Calculated properties

[DFT (PBE)] PtSnWS6 [P3m1]: computed band gap = 0.00 eV
[r2SCAN meta-GGA] chalcopyrite MgSiN2 [I-42d], [001] axis strained uniaxially by -1.6%: computed band gap = 4.10 eV; vs measured: unstrained MgSiN2 (wurtzite-type superstructure, orthorhombic, Pna21): band gap = 5.6 eV (powder, X-ray absorption and emission spectroscopy)
[B3LYP] TiHfSi2C4 [P3m1], (0001) plane strained biaxially by -1.5%: computed band gap = 2.24 eV
[DFT-LDA] diamond-cubic Ge [Fd-3m]: computed band gap = 0.29 eV
[GW (G₀W₀@PBE)] MgZnO2 [P3m1], +2% biaxial strain in the (0001) plane, other dimensions held: computed band gap = 3.24 eV; vs measured: Mg0.5Zn0.5O (alloy): band gap = 4.5 eV (film, metastable solid solution)
[DFT (PBE)] Y3TaO7 [C2221], +2.25% shear strain between [010] and [001]: computed band gap = 3.63 eV
[r2SCAN meta-GGA] rocksalt LaP: computed band gap = 0.00 eV
[DFT (PBEsol)] titanium zirconium sulfide TiZr2S6, free-standing 2D crystal, uniaxial strain of +1.2% in the sheet plane, transverse to the shortest primitive vector: computed band gap = 0.57 eV
[DFT (PBE)] zinc lanthanum mercury selenide ZnLa4HgSe8 [I-4], (001) plane strained biaxially by +2%: computed band gap = 1.48 eV
[PBE0@PBE] orthorhombic ZnSnN2 [Pna21]: computed band gap = 1.72 eV
[HSE06@PBE] Zn2Mg2S3Se [P3m1]: computed band gap = 3.03 eV
[HSE06 hybrid DFT] TiO2 [P42/nmc], at 2 GPa: computed band gap = 3.92 eV; vs measured: TiO2 (phase not stated) at ambient pressure: band gap = 3.22 eV
[DFT (PBEsol)] VFe2Be intermetallic [Fm-3m], in the VFe2Al lattice: computed band gap = 0.00 eV
[DFT (PBEsol)] rocksalt ZrN, +2.4% equibiaxial strain in (001), other strain components zero: computed band gap = 0.00 eV; vs measured: unstrained ZrN (NaCl type, Fm-3m): band gap = 0 eV (a metal, no gap)
[PBEsol0] scandium copper sulfide ScCuS2 [P3m1], [0001] axis strained uniaxially by -0.8%: computed band gap = 2.51 eV; vs measured: unstrained ScCuS2 (P3m1): band gap = 1.8 eV (optical absorption)
[HSE06 hybrid DFT] lead titanium oxide PbTiO3, free-standing 2D crystal: computed band gap = 4.11 eV
[r2SCAN meta-GGA] NiCuIn [P3m1], at 15 GPa: computed band gap = 0.00 eV
[HSE06@PBE] ordered Sn0.25Si0.75O2 [C2], in the GeSi3O8 lattice: computed band gap = 5.40 eV
[DFT (PBE)] Sc2In2AlBN6 [Cm]: computed band gap = 1.33 eV
[LAK] ordered Sn0.625Si0.375 [P3m1], (0001) plane strained biaxially by +1.5%: computed band gap = 0.00 eV
[PW91] tungsten aluminum nitride WAlN2 [P3m1], +3% equibiaxial strain in (0001), other strain components zero: computed band gap = 0.00 eV
[HSE06@PBE] TaO2F [P4_2/mmc], under 3 GPa pressure: computed band gap = 3.92 eV; vs measured: TaO2F (perovskite-type with empty A site, Pm-3m) at ambient pressure: band gap = 4.1 eV (powder, diffuse reflectance)
[PBEsol+D3(BJ)] Bi3SbSTe5 [P1], +0.75% shear deformation between [010] and [100]: computed band gap = 0.23 eV
[PBE0@PBE] H3AlO3 [P2_12_12_1], +2% equibiaxial strain in (001), other strain components zero: computed band gap = 8.07 eV
[PBE+D3(BJ)] GeC [R-3m], under 3 GPa pressure (remark: doubtful): computed band gap = 0.52 eV
[rev-vdW-DF2] ordered W0.25Mo0.75Se2 [Pmm2]: computed band gap = 0.85 eV
[WC] AlGa3PSb3 [Cm] (remark: doubtful: so small a gap may close between the k-points): computed band gap = 0.05 eV
[HSE06 hybrid DFT] Sc2InGaSe6 [R3], +3% biaxial strain in the (0001) plane, other dimensions held: computed band gap = 1.40 eV
[HSE06@PBE] Sn3Ge2SiN8 [Pm], -0.75% uniaxial strain along [100]: computed band gap = 2.00 eV
[r2SCAN meta-GGA] In3Na5O4 [Pmm2], -1% uniaxial strain along [010]: computed band gap = 0.00 eV
[PBE+D3(BJ)] InBSb2 [P3m1], (11-20) plane strained biaxially by -0.8%: computed band gap = 0.00 eV
[HSE06 hybrid DFT] lutetium scandium tantalum oxide LuScTa2O8 [Cm]: computed band gap = 5.28 eV